First-principles data

With DFT-HSE06, we obtain for EuCd2I6 [R-3m, rhombohedral] a computed energy band gap of 2.14 eV.
Calculations on NaTl-type LiCd with DFT-r2SCAN yield a computed energy band gap of 0.00 eV.
With an optimally tuned hybrid, we obtain for Dy3CuSiS7 [P63] (remark: 4f levels left out) a computed energy band gap of 3.12 eV.
Calculations on calcite-type scandium orthoborate with DFT-HSE06 yield a computed energy band gap of 6.29 eV.
Calculations on Ag2ZnSiTe2S2 [C2] with DFT-HSE06 yield a computed energy band gap of 1.64 eV.
Calculations on TbCr6Ge6 [Amm2, orthorhombic] with DFT-r2SCAN (remark: 4f levels left out) yield a computed energy band gap of 0.00 eV.
With DFT-r2SCAN, we obtain for YCoSb2 [P4/nmm, tetragonal] a computed energy band gap of 0.00 eV.
With GW (G0W0 from r2SCAN), we obtain for CaB2C2 [I4/mcm, tetragonal] a computed energy band gap of 0.99 eV.
Calculations on BeVS3 [Cmc2_1, orthorhombic] with DFT-HSE06 yield a computed energy band gap of 1.49 eV.
With DFT-HSE06, we obtain for Mg2Te3O8 [C2/c, monoclinic] a computed energy band gap of 4.78 eV.
Calculations on KZnAs [P-6m2] with DFT-HSE06 yield a computed energy band gap of 1.13 eV.
Calculations on scheelite SrWO4 [I41/a] with r2SCANh yield a computed energy band gap of 5.90 eV.
Calculations on MgPd2Sb [Fm-3m, cubic] with DFT-r2SCAN yield a computed energy band gap of 0.00 eV.
With r2SCAN+U, we obtain for Sr10Fe10O29 [Pmmm, orthorhombic] a computed energy band gap of 0.00 eV.
With HSEsol, we obtain for NaCl-type barium monotelluride a computed energy band gap of 2.17 eV.
Calculations on Ca2Al3Ge [R-3m, rhombohedral] with DFT-r2SCAN yield a computed energy band gap of 0.00 eV.
In the lab, La2O3 (P-3m1) shows a band gap of 5.4 eV (single crystal, optical absorption edge). With r2SCANh, we obtain for hexagonal lanthanum(III) oxide a computed energy band gap of 5.04 eV.
Experiment gives Cd0.75Hg0.25Te (alloy, F-43m) an optical gap of 1.03 eV (film, electrodeposited, annealed at 300 C, optical absorption). Calculations on HgCd3Te4 [P-43m] with DFT-HSE06 yield a computed energy band gap of 1.12 eV.
Calculations on Y6WO12 [R-3, rhombohedral] with DFT-HSE06 yield a computed energy band gap of 4.56 eV.
Experimentally, GeSe (Pnma) has a band gap of 1.1 eV (orthorhombic, indirect). Calculations on alpha-germanium(II) selenide [Pnma, orthorhombic] with DFT-HSE06 yield a computed energy band gap of 1.38 eV.
Experiment gives CaZnOS (P63mc) a band gap of 4.27 eV (powder, diffuse reflectance). Calculations on calcium zinc oxysulfide [P6_3mc, hexagonal] with DFT-HSE06 yield a computed energy band gap of 3.96 eV.
With DFT-HSE06, we obtain for InAsTe3 [P21/c] a computed energy band gap of 1.46 eV.
With r2SCANh, we obtain for caesium tellurate [Pnma, orthorhombic] a computed energy band gap of 4.75 eV.
Calculations on Lu2UO6 [P2/c, monoclinic] with DFT-HSE06 yield a computed energy band gap of 2.89 eV.
With r2SCAN+U, we obtain for natisite-type Li2TiGeO5 a computed energy band gap of 4.29 eV.
With DFT-HSE06, we obtain for Cu2ZnGeSeS3 [Cm, monoclinic] a computed energy band gap of 1.40 eV.
With DFT-HSE06, we obtain for Ag2Mg2TeO6 [C2/m, monoclinic] a computed energy band gap of 2.62 eV.
Calculations on NbAs3O8 [Pc, monoclinic] with an optimally tuned hybrid with spin-orbit coupling yield a computed energy band gap of 3.76 eV.
Experimentally, GaAl2N3 (alloy, P63mc) has a band gap of 4.87 eV (film, optical transmittance and reflectance). With DD-r2SCANH with spin-orbit coupling, we obtain for GaAl2N3 [Cm] a computed energy band gap of 5.57 eV.
With DFT-r2SCAN, we obtain for Sc5Hf3N8 [R-3m] a computed energy band gap of 0.00 eV.
With DFT-HSE06, we obtain for Ba4GaI3 [P2/c, monoclinic] a computed energy band gap of 0.00 eV.
In the lab, Gd2ZnTiO6 (P21/c) shows a band gap of 3.8 eV (powder, diffuse reflectance). With DFT-HSE06, we obtain for Gd2ZnTiO6 [P21/c] a computed energy band gap of 4.80 eV.